Simulation summary

Within r2SCAN, for the best-conducting or the mean polarisation, Ba4O3 (R-3m) is found to have a lowest plasmon energy for the most conductive or the average polarisation of 1.96 eV. FeAsO4 (I41md) was studied in r2SCAN+U, where its maximum atomic magnetic moment μ_max equals 3.95 μ_B, its saturation magnetisation μ_0M_s equals 0.00 T and its FM stabilisation energy against the most favourable competing order equals -91 meV per magnetic atom. Measurements on FeAsO4 (P21/c) find an ordered moment of 4.01 μB (for Fe, 4.2 K, time-of-flight neutron powder diffraction). ZnAl2SnAs4 (I-42m) was studied in HSE06 hybrid DFT, where its calculated band gap Eg equals 1.6 eV. Zn2SiSe4 (I-4) was studied in r2SCAN+rVV10, where its volume per atom equals 23 Å^3/atom. Within r2SCAN, at 300 K with vibrations, PtGe2O6 (P42/mnm) is found to have an equilibrium volume at 300 K (r2SCAN + phonons) of 9.93 Å^3/atom. Within HSE06 hybrid DFT, CoAl3O6 (R3) is found to have a calculated band gap Eg of 4.8 eV. Within r2SCAN+rVV10, AgRh2Ir3Sb4Te8 (P-3) is found to have a calculated band gap Eg of 0.0 eV. BeAlON (R3m) was studied in HSE06 hybrid DFT, where its formation energy equals -2.0 eV atom⁻¹. Na2B4O7 (I41cd) was studied in HSE06 hybrid DFT, where its calculated band gap Eg equals 7.6 eV. Lu2Mo2O7 (I41/a) (temperature: 300) was studied in Boltzmann equation in r2SCAN+U, where its mean phonon Γ/ω (r2SCAN+U, 300 K) equals 17.7 %. Pt2B (P42/mnm) was studied in HSE06 hybrid DFT, where its theoretical density equals 16.80 g/cc and its energy relative to competing phases equals 58 meV atom⁻¹.